Computed values

Ca2MgSO6 (Fm-3m, #225) by SevenNet-0 (machine-learned potential) (remark: without LO-TO splitting) -> highest optical phonon frequency at Γ 969 1/cm
U2Pt2Sn (P4/mbm, #127) by LDA (remark: doubtful: it includes the strain energy of another functional's geometry) -> formation energy -0.39 eV per atom
LiScHf2O6 (R3) by HSE06 -> theoretical energy gap 6.43 eV
RhCo2Ni9 (P4/mmm, #123) by PBEsol -> formation energy 0.02 eV per atom
YOs2Ge2 (I4/mmm) by MACE-MPA-0 (machine-learned potential) (remark: without LO-TO splitting) -> highest optical phonon frequency at Γ 254 1/cm
TiMnO3-II, (0001) biaxial strain, ε = -0.8% by PBEsol -> atomic volume 10.4 Å^3/atom [measured: unstrained TiMnO3 (R-3): volume = 10.89 Å³/atom (diffraction)]
In2Ga2AlSb5 (C2221, #20), (001) biaxial strain, ε = +1% by r2SCAN -> atomic volume 31.8 Å^3/atom
CdPtPd2 (P4/mmm) by LDA -> electronic DOS in a window of about ±0.2 eV centered on the Fermi energy 0.974 states/eV per atom, average band velocity magnitude at EF 3.761 10⁵ m/s
PuRhAl (P-62m, #189) by mBEEF (remark: not the ground state) -> electronic DOS in a window of about ±0.2 eV centered on the Fermi energy 2.442 states/eV per atom, DOS spin polarization near EF 72.41 %, maximum spin magnetic moment on a single atom 5.301 μB
KAgMnCl6 (P312, #149) by r2SCAN+rVV10 -> atomic volume 26.8 Å^3/atom
arsenic dioxide (AsO2) (Pmna, #53) by HSE06+D3(BJ) -> electronic DOS in a window of about ±0.4 eV centered on the Fermi energy 0.013 states/eV per atom
plutonium disilicide (PuSi2) (P6/mmm, #191) by PBEsol (remark: not the ground state) -> atomic volume 17.8 Å^3/atom [measured: PuSi2 (I41/amd): volume = 17.99 Å³/atom (diffraction)]
NbZr3Se6Te2 (P3m1, #156) by r2SCAN+D3(BJ) -> length of lattice vector a 3.689 Å, cell parameter along the c axis 26.41 Å, density 5.846 g/cm^3, mean nearest-neighbour distance 2.712 Å
Te2O2SeS (Pm), -1% biaxial strain in the (001) plane by HSE06+D3 -> atomic volume 20.2 Å^3/atom
KRbNaHoF6 (F-43m, #216) by SevenNet-l3i5 (machine-learned potential) -> atomic volume 17.8 Å^3/atom
YCrO3 (Pnma), +0.8% uniaxial strain along [100] by r2SCAN (remark: not the ground state) -> total magnetic moment per atom 0.60 μB per atom